DFT results

With HSEsol, we obtain for zinc arsenide (Zn3As2) (P42/nmc) an E_f of -0.22 eV/atom. Experiment gives it a formation enthalpy of -136 kJ/mol, or -0.282 eV/atom.
Calculations on alpha-Cr2O3 with PBEsol+U, on the crystal relaxed again in that, with a U of 2.8 eV on Cr yield a highest Γ-point phonon frequency including LO-TO splitting of 710 1/cm.
With r²SCANh, we obtain for RuO2 (Pa-3) (remark: in its own antiferromagnetic order) a total magnetic moment per atom of 0.00 Bohr magnetons per atom.
Calculations on La4FeSb2S10 (Pbcm) with HSE06 yield a Fe spin moment of 3.36 Bohr magnetons.
Calculations on Bi4Si3O12 (I-43d) with revPBE+D3 yield a B0 of 67 GPa.
With r²SCAN+U, with Er³⁺ and U = 5 eV, we obtain for cesium erbium zinc selenide (CsErZnSe3) (Cmcm) (at the r2SCAN+rVV10 geometry) a theoretical Eg of 2.49 eV. Experiment gives CsErZnSe3 (Cmcm) an optical gap of 2.56 eV (for the face normal to the 10.9 Å axis, at an unstated temperature, by optical absorption, on a single crystal).
With optB86b-vdW, we obtain for Na2CdGe2S6 (Cc) an E_f of -0.72 eV/atom.
With RPBE, we obtain for aluminum tungsten oxide (Al2W3O12) (Pbcn) a highest Γ-point phonon frequency including LO-TO splitting of 1005 1/cm.